- trigonal TaVC2 [P-3m1, #164]: MACE-MPA-0 (machine-learned potential) GH 165.6 GPa, VRH-averaged elastic modulus E 424.6 GPa, elastic stiffness coefficient c11 515.9 GPa, elastic stiffness coefficient c12 187.7 GPa, elastic stiffness coefficient c13 229.9 GPa, elastic stiffness coefficient c33 611.5 GPa
- orthorhombic LaRu2Si2 [Fmmm, #69]: PET-OMAD-S (machine-learned potential) GH 65.09 GPa, VRH-averaged elastic modulus E 166.8 GPa, isotropic Poisson ratio (VRH) 0.281, longitudinal sound velocity vl (polycrystalline) 5.310 km s⁻¹, isotropic aggregate VS 2.928 km s⁻¹, θD from the mean sound velocity 375.1 K [experimental value: LaRu2Si2 (I4/mmm): Debye temperature = 320 K (polycrystal, calorimetric, low-temperature specific heat)]
- purple plague (AuAl2) [Fm-3m]: PET-OMAD-S (machine-learned potential) GH 36.29 GPa, VRH-averaged elastic modulus E 97.29 GPa, elastic stiffness coefficient c11 133.2 GPa, elastic stiffness coefficient c12 85.84 GPa, elastic stiffness coefficient c44 48.33 GPa, highest Γ-point phonon frequency of the simulation cell 313.6 cm^-1
- rutile MgF2: GGA-PBEsol GH 50.64 GPa, VRH-averaged elastic modulus E 129.6 GPa, elastic stiffness coefficient c11 132.9 GPa, elastic stiffness coefficient c12 88.59 GPa, elastic stiffness coefficient c13 62.07 GPa [experimental value: shear modulus = 55.06 GPa (rutile, polycrystal, 298 K, ultrasonic pulse), Young's modulus = 115 GPa, C11 = 140.8 GPa (single crystal, 300 K), C12 = 89.5 GPa (sellaite, single crystal), C13 = 62 GPa (single crystal)]
- alpha-Ga2O3 [R-3c]: GGA-PBEsol GH 94.90 GPa, VRH-averaged elastic modulus E 248.7 GPa, elastic stiffness coefficient c11 383.0 GPa, elastic stiffness coefficient c12 175.7 GPa, elastic stiffness coefficient c13 130.1 GPa [experimental value: Ga2O3 (C2/m): shear modulus = 79.9 GPa (single crystal, resonant ultrasound spectroscopy); Ga2O3 (R-3c): Young's modulus = 283.4 GPa (film, (0001) face, nanoindentation)]
- tetragonal K2HBr [P4/mmm, #123]: GGA-PBEsol GH 8.81 GPa, VRH-averaged elastic modulus E 22.13 GPa, highest Γ-point phonon frequency of the simulation cell 404.7 cm^-1, isotropic Poisson ratio (VRH) 0.255, longitudinal sound velocity vl (polycrystalline) 3.556 km s⁻¹, isotropic aggregate VS 2.039 km s⁻¹
- orthorhombic NbTiMo2 [Cmmm, #65]: PET-OMat-S (machine-learned potential) GH 41.33 GPa, VRH-averaged elastic modulus E 115.5 GPa, isotropic Poisson ratio (VRH) 0.397, longitudinal sound velocity vl (polycrystalline) 5.376 km s⁻¹, isotropic aggregate VS 2.219 km s⁻¹, θD from the mean sound velocity 293.9 K
- cubic PtAs2 [Pa-3, #205]: GGA-PBEsol GH 92.05 GPa, VRH-averaged elastic modulus E 231.1 GPa, elastic stiffness coefficient c11 326.7 GPa, elastic stiffness coefficient c12 72.46 GPa, elastic stiffness coefficient c44 74.01 GPa
- cubic YTi3N4 [Pm-3m, #221]: PET-OMAD-S (machine-learned potential) GH 165.9 GPa, VRH-averaged elastic modulus E 406.3 GPa, highest Γ-point phonon frequency of the simulation cell 721.6 cm^-1, formation energy referenced to the Fm-3m phases of YN and TiN 211.2 meV/atom, isotropic Poisson ratio (VRH) 0.225, longitudinal sound velocity vl (polycrystalline) 9.074 km s⁻¹
- trigonal AlBP2 [P3m1, #156], uniaxial strain ε = -1.5% along [1-100]: GGA-PBEsol GH 72.97 GPa, VRH-averaged elastic modulus E 179.9 GPa, E_strain 2.111 meV/atom, uniaxial stress σ (positive in tension) -2.853 GPa, isotropic Poisson ratio (VRH) 0.233, longitudinal sound velocity vl (polycrystalline) 8.883 km s⁻¹
- chalcopyrite LiGaTe2: GGA-PBEsol GH 12.40 GPa, VRH-averaged elastic modulus E 32.63 GPa, elastic stiffness coefficient c11 40.68 GPa, elastic stiffness coefficient c12 20.07 GPa, elastic stiffness coefficient c13 25.89 GPa, elastic stiffness coefficient c33 41.47 GPa
- rhombohedral AlBN2 [R3m, #160], (0001) in-plane biaxial strain of +1.6%: GGA-PBEsol GH 125.3 GPa, VRH-averaged elastic modulus E 317.7 GPa, elastic stiffness coefficient c11 363.3 GPa, elastic stiffness coefficient c12 172.6 GPa, elastic stiffness coefficient c13 92.05 GPa